IrSbP [P21/c], +1.5% biaxial strain in the (001) plane; hybrid DFT (HSE06); computed direct band gap 1.401 eV
sodium tin bromide [Cmc21, orthorhombic], +1.5% (010) biaxial strain, out-of-plane dimension fixed; r2SCAN+rVV10; computed direct band gap 2.735 eV
aluminum antimonate [P21, monoclinic]; HISS+SOC; computed direct band gap 6.212 eV
Mg3Sn2ZnO6 [Pm, monoclinic]; B3LYP; computed direct band gap 3.408 eV
ZnAlBO4 [I-4], at 12 GPa; vdW-DF3-opt1; computed direct band gap 4.700 eV
Li2Ta2SeS3 [P3m1, trigonal], uniaxial strain ∥ [1-100]: -0.75%; AM05; computed direct band gap 1.400 eV
Sc3GaN4 [C2/m]; DFT (LDA); computed direct band gap 1.185 eV
In2O3 [Pbcn]; hybrid DFT (HSE06); computed direct band gap 2.488 eV; vs experiment: In2O3 (cubic bixbyite, Ia-3): band gap = 2.7 eV (single crystal, photoemission)
Sr2BiTaO6 [Fm-3m]; GW (G0W0 from r2SCAN); computed direct band gap 3.425 eV
MgCd4S3Te2 [R3m], on the lattice of MgZn4S3Te2; mTASK; computed direct band gap 1.888 eV
Ca3Tl3SeS2Cl3 [Cm], +2% uniaxial strain along [100], other dimensions held; DFT (LDA); computed direct band gap 2.606 eV
CsYHgSe3 [Cmcm, orthorhombic]; revTPSS; computed direct band gap 1.614 eV; vs experiment: optical gap = 2.54 eV (orthorhombic, single crystal, (001) face)
PbZn4S4Te [R3m, rhombohedral]; hybrid DFT (HSE06); computed direct band gap 1.560 eV; reciprocal of the direction-averaged inverse hole effective mass 0.345 m0
Mg2ZnS3 [P-3m1, trigonal], using the Mg2ZnSe3 cell parameters; hybrid DFT (HSE06); computed direct band gap 2.877 eV
ScRhTe [F-43m, cubic], +2.25% (001) biaxial strain, out-of-plane dimension fixed; TPSSh; computed direct band gap 0.675 eV; E_strain 15.10 meV per atom; half-trace of the in-plane stress tensor (compression negative) 5.450 GPa
NaCaLaBr6 [P3, trigonal]; evGW@r2SCAN; computed direct band gap 7.110 eV